How well do first-principles methods describe GdN (Fm-3m)?

Volume
- calculated, vdW-DF-cx: 15.06 Å³/atom
- calculated, DFT-LDA: 14.54 Å³/atom
- calculated, PET-OMat-S (machine-learned potential): 15.53 Å³/atom
- calculated, DFT (PBEsol): 14.93 Å³/atom
- calculated, r2SCAN meta-GGA: 15.38 Å³/atom
- calculated, revPBE+D3: 14.94 Å³/atom
- calculated, r²SCAN+D3(BJ): 15.19 Å³/atom
- calculated, HSE06 hybrid DFT: 15.41 Å³/atom
- calculated, B3LYP: 15.85 Å³/atom
- calculated, PBE0: 15.42 Å³/atom
- calculated, rev-vdW-DF2: 15.26 Å³/atom
- calculated, HSE06+D3: 14.85 Å³/atom
- calculated, BLYP: 16.06 Å³/atom
- calculated, DFT (PBE): 15.48 Å³/atom
- expt.: 15.62 Å³/atom (diffraction)

Net moment
- calculated, r²SCAN+rVV10: 3.5 μB/atom
- calculated, r²SCAN+D3(BJ): 3.5 μB/atom
- calculated, BEEF-vdW: 3.5 μB/atom
- calculated, HSE06+D3: 3.5 μB/atom
- calculated, DFT (PBE): 3.5 μB/atom
- calculated, rVV10: 3.5 μB/atom
- calculated, optB88-vdW: 3.5 μB/atom
- calculated, PBE0: 3.5 μB/atom
- calculated, DFT (PBEsol): 3.499 μB/atom
- calculated, r2SCAN meta-GGA: 3.5 μB/atom
- calculated, revPBE: 3.5 μB/atom
- calculated, DFT-LDA: 3.497 μB/atom
- calculated, B3LYP: 3.5 μB/atom
- calculated, HSE06 hybrid DFT: 3.5 μB/atom
- expt.: 3.3 μB (saturation moment per atom, 0 K)
- expt.: 3.5 μB (saturation moment per atom)

Formation energy
- calculated, AM05: -1.601 eV/atom
- calculated, HSEsol: -1.729 eV/atom
- calculated, optB88-vdW: -1.81 eV/atom
- calculated, B3LYP: -1.672 eV/atom
- calculated, DFT (PBE): -1.559 eV/atom
- calculated, DFT (PBEsol): -1.717 eV/atom
- calculated, r2SCAN meta-GGA: -1.779 eV/atom
- calculated, PBE0: -1.613 eV/atom
- calculated, vdW-DF3-opt2: -1.787 eV/atom
- calculated, HSE06+D3: -1.8 eV/atom
- calculated, r²SCANh: -1.763 eV/atom
- calculated, DFT-LDA: -1.896 eV/atom
- calculated, HSE06 hybrid DFT: -1.601 eV/atom
- calculated, r²SCAN+D3: -1.858 eV/atom
- expt.: -331 kJ/mol, or -1.72 eV/atom (formation enthalpy, rock salt)

Lattice constant a
- calculated, revPBE: 5.013 Å
- calculated, PBE0: 4.979 Å
- calculated, vdW-DF-cx: 4.939 Å
- calculated, DFT-LDA: 4.881 Å
- calculated, DFT (PBEsol): 4.925 Å
- calculated, r²SCANh: 4.976 Å
- calculated, RPBE: 5.023 Å
- calculated, r2SCAN meta-GGA: 4.974 Å
- calculated, revPBE+D3: 4.926 Å
- calculated, HSE06 hybrid DFT: 4.977 Å
- calculated, DFT (PBE): 4.984 Å
- calculated, BLYP: 5.046 Å
- calculated, rVV10: 5.012 Å
- calculated, AM05: 4.926 Å
- expt.: 4.999 Å
- expt.: 4.99 Å (NaCl type)
- expt.: 4.98 Å (rocksalt)

Density
- calculated, r²SCAN+rVV10: 9.33 g/cm³
- calculated, DFT-LDA: 9.743 g/cm³
- calculated, DFT (PBE): 9.186 g/cm³
- calculated, DFT (PBEsol): 9.525 g/cm³
- calculated, r2SCAN meta-GGA: 9.24 g/cm³
- expt.: 9.103 g/cm³ (X-ray)
- expt.: 9.14 g/cm³ (cubic)
- expt.: 9.1 g/cm³ (NaCl type)